Within HSEsol, the (100) surface plane of YAuCuSi2 (space group I-4m2) (12.1 Å thick film) is found to have a computed bandgap energy of 0.00 eV.
A substitutional Cu atom in Pd (space group Fm-3m) (1 out of 27) was studied in PBEsol, where its density of electronic states g(E) within roughly 0.4 eV on either side of the Fermi level equals 1.668 states/eV per atom.
Within vdW-DF3-opt2, the (11-20) surface of GaAl4AsSb4 (space group R3m) (4.3 Å film) is found to have an ionization potential of 5.36 eV.
Within LDA, the (100) surface of LaRhSiN (space group P4/nmm) (7.9 Å film) is found to have a density of electronic states g(E) within roughly 0.2 eV on either side of the Fermi level of 0.374 states/eV per atom.
Ta2Nb2V3C7 (space group R-3m) was studied in HSE06, where its density of electronic states g(E) within roughly 0.4 eV on either side of the Fermi level equals 0.347 states/eV per atom.
Within r2SCAN, the (0001) surface plane of Pt3Ag2 (space group R-3m) (11.7 Å thick film) is found to have a surface energy per unit area of 1.19 J/m^2.
Within r2SCAN, ordered Ba2Zn0.75Hg0.25O3 (space group P1) is found to have a formation energy of -2.38 eV/atom.
Within PBEsol+SOC, Pd on the In site in 3R-CuInO2 (1 out of 7) is found to have a total spin magnetic moment of the cell of 0.942 μB, a largest on-site spin moment of 0.520 μB and a maximum absolute site-resolved orbital moment m_orb of 0.038 μB.
The (100) surface of Cs2IrCl4Br2 (space group I4/mmm) (3.7 Å film) was studied in PBEsol, where its surface energy per unit area equals 0.13 J/m^2.
Within PBEsol, Li2CdSiSe4 (space group I-42m) is found to have a C44 of 15.28 GPa, a νH of 0.330, a polycrystalline longitudinal elastic wave velocity vl of 3.714 km/s, a polycrystalline shear wave velocity of 1.872 km/s and a Debye temperature from elastic constants of 218.5 K.
Neutral Sb on the Ti site in Hf3Ti2Sb3 (space group P6_3/mcm) (32 atoms per supercell, pure elements as reference) was studied in PBEsol, where its formation energy E_f equals 3.19 eV.
Neutral C on the N site in ZrMo3C2N2 (space group C2/m) (supercell of 32 atoms) was studied in HSE06, where its density of electronic states g(E) within roughly 0.4 eV on either side of the Fermi level equals 0.209 states/eV per atom.
A neutral Bi-on-Mn antisite in RaMn2Bi2 (space group I4/mmm) (25-atom cell) was studied in PBEsol, where its density of electronic states g(E) within roughly 0.4 eV on either side of the Fermi level equals 0.412 states/eV per atom, its spin polarization ratio near the Fermi energy equals -19.52 %, its total spin magnetic moment of the cell equals 4.007 μB and its largest on-site spin moment equals 3.861 μB.
Within r2SCAN, the (110) surface plane of PbZrO3 (space group P2_1/c) (8.7 Å thick film) is found to have a computed min. direct gap of 2.473 eV.
Within r2SCAN, Au on the Ge site in chalcopyrite CdGeAs2 (space group I-42d) (1 out of 8) is found to have a length of lattice vector a of 5.970 angstrom, a lattice parameter c of 11.39 angstrom, an average distance from the dopant site to its 4 nearest neighbors of 2.494 angstrom and a relative change in volume per atom of 0.440 %.
Ga substituting for Pt in L10 NiPt (space group P4/mmm) (1 in 16) was studied in PBEsol, where its density of electronic states g(E) within roughly 0.4 eV on either side of the Fermi level equals 1.479 states/eV per atom, its spin polarization ratio near the Fermi energy equals -30.85 %, its total spin magnetic moment of the cell equals 13.94 μB and its largest on-site spin moment equals 0.648 μB.
Within HSE06, the (10-10) surface of Zr2Ni4GaSb (space group P-3m1) (3.6 Å film) is found to have a work function of 3.55 eV.
A neutral Ag-on-Hf antisite in HfPt6Ag (space group P4/mmm) (32-atom cell, from the pure elements) was studied in r2SCAN, where its formation energy E_f equals 4.96 eV.
Neutral Ge on the Ni site (next to 2 Ge, 4 Ni and 4 Si) in Ni3GeSi2 (space group P2_1/m) (supercell of 24 atoms) was studied in HISS, where its density of electronic states g(E) within roughly 0.4 eV on either side of the Fermi level equals 0.240 states/eV per atom.
Sn on the As site (site 2 of 6) in In4Ga3As6Sb (space group Cm) (1 out of 18) was studied in r2SCAN, where its energy of substitution equals 1.67 eV.
A (100) surface slab of AlB2P2As (approximately 9 Å thick, indexed in the unit cell of the ordered structure) was studied in LDA, where its work function equals 5.10 eV.
Within PBEsol, the (100) surface plane of AlB2N2P (space group I-4m2) (4.5 Å thick film) is found to have a work function of 4.87 eV.
Within PBEsol, Cs2KInBr4 (space group P2/m) is found to have a length of lattice vector a of 8.387 angstrom, a unit-cell edge length b of 4.841 angstrom and a lattice parameter c of 8.395 angstrom.
Within HSE06, TaGe (space group P2_13) (remark: doubtful: it includes the strain energy of another functional's geometry) is found to have a formation energy of -0.39 eV/atom.
Na on the vanadium site in LuVO4 (space group C2/c) (1 out of 4) was studied in r2SCAN+rVV10, where its computed widest band gap in the vicinity of the Fermi level equals 1.525 eV and its computed ε(lowest unoccupied) − ε(highest occupied) equals 1.525 eV. In experiments on undoped LuVO4 (I41/amd), the band gap is 3.8 eV (single crystal).
Within r2SCAN, the (110) surface plane of Sr2MgSn (space group Fm-3m) (11.3 Å thick film) is found to have an avg. NN distance rNN of 3.443 angstrom, a distance between the top and bottom atomic planes of the slab of 9.090 angstrom and a minimum distance between any two atoms of 3.408 angstrom.
Within LDA, a neutral Sb-on-P antisite in GaAl2PSb2 (space group Cm) (30-atom cell, from the pure elements) (remark: doubtful: it includes the strain energy of another functional's geometry) is found to have a formation energy E_f of 0.45 eV.
Within AM05, Mo on the Ta site in M-YTaO4 (x_Mo = 12.5%) is found to have a computed widest band gap in the vicinity of the Fermi level of 2.754 eV and a computed ε(lowest unoccupied) − ε(highest occupied) of 0.298 eV. Experiment gives undoped YTaO4 (C2/c) a band gap of 5.0 eV (transmittance).
Mg on the Al site in purple plague (AuAl2) (x_Mg = 3.12%) was studied in MS-B86bl (remark: doubtful), where its density of electronic states g(E) within roughly 0.4 eV on either side of the Fermi level equals 0.337 states/eV per atom.
A sheet of Zr2Se3Te (space group C2/m) (2 layers) was studied in HSE06+D3, where its ionization potential equals 5.49 eV.
Neutral interstitial Cs in CsTiO6I (space group P312) (supercell of 27 atoms) was studied in r2SCAN+D3(BJ), where its computed widest band gap in the vicinity of the Fermi level equals 2.361 eV and its computed ε(lowest unoccupied) − ε(highest occupied) equals 0.000 eV.
Neutral Al on the Ti site (site 4 of 5) in Ti5Cu3Al2 (space group P3m1) (supercell of 40 atoms) was studied in r2SCAN, where its density of electronic states g(E) within roughly 0.4 eV on either side of the Fermi level equals 0.758 states/eV per atom.